{"compound": "anduoite (ruthenium diarsenide)", "method": "DFT (r2SCAN)", "V/N [A^3/atom]": 16.9, "measured": "volume = 16.61 Å³/atom (diffraction)"}